- Cs2KUTe4 [P2/m]: r2SCAN+rVV10 ΔH_f -1.1 eV atom⁻¹
- InSn [P4/mmm]: DFT-r2SCAN In 5s projected DOS at the Fermi level (states/eV per In atom) 0.14, In 5p projected DOS at the Fermi level (states/eV per In atom) 0.26, Sn 5s projected DOS at the Fermi level (states/eV per Sn atom) 0.082, Sn 5p projected DOS at the Fermi level (states/eV per Sn atom) 0.49
- Y3Pd4Zn4 [Immm]: DFT-r2SCAN interband imaginary permittivity ε″ at 3 eV 9.4, interband imaginary permittivity ε″ at 5 eV 4.2
- MnSb2O6 [P321]: DFT-HSE06 theoretical smallest direct gap 1.95 eV, theoretical fundamental gap including spin–orbit effects 1.96 eV [lab value: MnSb2O6 (P321): band gap 1.78 eV (nanostructure, photoacoustic spectroscopy)]
- Y4ScS4 [I4/m]: DFT-r2SCAN S-site V_zz 0.56 ×10²¹ V/m², EFG asymmetry parameter η at the S site 0.87, S quadrupolar coupling magnitude 0.943 MHz, highest-frequency S NQR line 0.527 MHz
- NdNiIn4 [Cmcm]: DFT-r2SCAN nearest-neighbour Ni–In distance 2.53 angstrom, minimum In–In interatomic distance 2.91 angstrom, nearest-neighbour Nd–In distance 3.23 angstrom
- LaRu2As2 [P4/nmm]: DFT-r2SCAN V/N 18 Å3/atom
- FeSbO2Br [P21]: r2SCAN+U+rVV10 hull distance 50 meV/atom, D_calc 5.61 g/cm³, heat of formation with spin-orbit effects included -1.277 eV atom⁻¹